Within DFT (PBEsol), CoAu3Sn4 (space group P-3m1) is found to have a formation energy from the elements of -0.2 eV/atom.
Zr3MoC4 (space group I4/mmm, #139) was studied in HSE06 hybrid DFT, where its density of electronic states g(E) within roughly 0.2 eV on either side of the Fermi level equals 0.284 states/eV per atom.
C4H6N2Te2Ge (space group Pmmn, #59) (at 3 gigapascals) was studied in r2SCAN+D3(BJ), where its lowest zone-centre optic mode frequency (negative when imaginary) equals 30.06 cm⁻¹.
Within HSE06 hybrid DFT, Cs2NiH5 (space group P4/mmm) is found to have an elastic stiffness constant C44 of 16.39 GPa, a highest Γ-point phonon frequency of the simulation cell of 1802 cm⁻¹, a Hill-averaged Poisson ratio of 0.220, a speed of sound (longitudinal, polycrystalline) of 3.258 km/s, a polycrystalline shear wave velocity of 1.952 km/s and a Debye characteristic temperature from elastic data of 240.1 K.
RhPt3Cu2Al3 (space group Pmm2, #25) was studied in DFT (PBEsol), where its volume per atom equals 16 A^3/atom.
Within r2SCAN meta-GGA, LiCu2SbS4 (space group I-42m) is found to have a volume per atom of 20 A^3/atom.
Within optPBE-vdW, Ba2Pd4AuSb3 (space group P-4m2, #115) is found to have a calculated electronic band gap of 0.0 eV.
Ru6CoAu (space group Pm-3, #200) was studied in r2SCAN-L, where its density of electronic states g(E) within roughly 0.2 eV on either side of the Fermi level equals 1.333 states/eV per atom, its spin polarization near E_F equals 9.08 % and its largest local spin magnetic moment μ_spin equals 1.583 μ_B.
K2CaPbBr6 (space group Fm-3m, #225) was studied in HSE06 hybrid DFT, where its calculated electronic band gap equals 4.6 eV.
Within optPBE-vdW, MgIn2Se4 (space group I-4, #82) is found to have a volume per atom of 30 A^3/atom.
Within r2SCAN+D3(BJ), MgSiO3 post-perovskite (space group Cmcm, #63) (+1.2% [100] uniaxial strain) is found to have a volume per atom of 8 A^3/atom. In the lab, unstrained MgSiO3 (Pbca) shows a volume of 10.42 Å³/atom (diffraction).
HfPd2Te3Se3 (space group P3m1, #156) (at the lattice parameters of PtPd2Te3Se3) was studied in r2SCAN meta-GGA, where its density of electronic states g(E) within roughly 0.2 eV on either side of the Fermi level equals 0.468 states/eV per atom.
Within DFT (PBEsol), Sr2Co3O5 (space group Immm, #71) is found to have a net magnetic moment μ of 0.7 Bohr magnetons per atom.
Within r2SCAN meta-GGA, KCdPS4 (space group I-4, #82) (remark: doubtful) is found to have a reciprocal of the direction-averaged inverse hole effective mass of 2.921 m0.
Within DFT-LDA, InSiTe3 (space group P-31m, #162) is found to have a 50th-percentile optical transition energy of 2.853 eV.
Within MS-B86bl, BaYCu2Ge2 (space group P-3m1, #164) is found to have a density of electronic states g(E) within roughly 0.2 eV on either side of the Fermi level of 0.425 states/eV per atom.
In2W3O12 (space group Pbcn) was studied in DFT (PBEsol) (remark: without LO-TO splitting), where its highest optical phonon frequency at Γ equals 1014 cm⁻¹.
Au6Ag5 (space group Immm, #71) was studied in DFT (PBEsol), where its volume per atom equals 18 A^3/atom.
Pt5Cu (space group P4/mmm, #123) was studied in DFT (PBEsol), where its density of electronic states g(E) within roughly 0.2 eV on either side of the Fermi level equals 1.537 states/eV per atom.
Within r2SCAN meta-GGA, PtAl (space group R-3m) is found to have a density of electronic states g(E) within roughly 0.2 eV on either side of the Fermi level of 0.250 states/eV per atom, an average Fermi velocity of 10.52 10⁵ m/s, a G_VRH of 62.52 GPa, a modulus of elasticity (Hill average) of 169.2 GPa, an elastic stiffness constant C11 of 240.8 GPa and an elastic stiffness constant C12 of 160.1 GPa.
Within PET-OMat-S (machine-learned potential), TiVHf2S8 (space group P-3m1) (remark: doubtful: it includes the strain energy of another functional's geometry) is found to have a formation energy from the elements of -1.3 eV/atom.
Within revTPSS, Ba2AgSbO6 (space group I4/m, #87) (+1.2% [001] uniaxial strain) is found to have an electron effective mass of 2.18 m0.
Nb10Mo (space group C2/m, #12) (at 4 gigapascals) was studied in r2SCAN meta-GGA, where its volume per atom equals 17 A^3/atom.
Within mBJ, LaTlS2 (space group R-3m) is found to have a reciprocal of the direction-averaged inverse hole effective mass of 0.520 m0.